First-principles data

MgCdGe<sub>2</sub>As<sub>4</sub> [No. 82]; r2SCAN; atomic volume 24.9 A^3/atom
MnP-type nickel monosilicide; PET-OMAD-S (machine-learned potential); atomic volume 11.8 A^3/atom [experimental value: volume = 12.10 Å³/atom (diffraction)]
indium oxide [No. 60]; PBEsol; atomic volume 12.4 A^3/atom [experimental value: In2O3 (R-3c): volume = 12.61 Å³/atom (diffraction)]
In<sub>4</sub>Te<sub>2</sub>SeS [No. 6]; PBE+D3(BJ); atomic volume 31.0 A^3/atom
MgLiBi [No. 216]; PBEsol; atomic volume 22.7 A^3/atom
GeSi<sub>2</sub> [No. 119]; AM05; atomic volume 21.2 A^3/atom
MgZnO<sub>2</sub> [No. 31]; rigid-ion Morse (force field); atomic volume 11.8 A^3/atom
Hg<sub>2</sub>ZnSSe<sub>2</sub> [No. 8]; PBE; atomic volume 26.9 A^3/atom
Li<sub>2</sub>AgCd [No. 216]; PBEsol; atomic volume 16.9 A^3/atom
ScAl<sub>3</sub>N<sub>4</sub> [No. 215]; PBEsol; atomic volume 11.4 A^3/atom
Li4MgHg2Ge [R3m]; PET-MAD-S 1.6 (machine-learned potential); atomic volume 17.6 A^3/atom
Ca<sub>3</sub>Ag<sub>3</sub>AsP<sub>2</sub> [No. 189]; PET-MAD-S 1.6 (machine-learned potential); atomic volume 20.4 A^3/atom